C7H3F2N (P21/m): theory against experiment

Volume: calculated: r2SCAN+D3(BJ) 11.29 Å³/atom; rVV10 11.25 Å³/atom; PET-OMAD-S+D3(BJ) (machine-learned potential) 11.27 Å³/atom; HSE06+D3 11.7 Å³/atom; PET-OMat-S+D3(BJ) (machine-learned potential) 11.82 Å³/atom; HSE06+D3(BJ) 11.71 Å³/atom; r2SCAN+D4 11.37 Å³/atom; PET-MAD-S 1.6+D3(BJ) (machine-learned potential) 11.5 Å³/atom; r2SCAN+D3(BJ)-ATM 11.39 Å³/atom; PBEsol+D3(BJ) 11.32 Å³/atom; SevenNet-l3i5+D3(BJ) (machine-learned potential) 11.41 Å³/atom; r2SCAN+rVV10+SOC 11.09 Å³/atom | expt.: 11.80 Å³/atom (172 K, diffraction)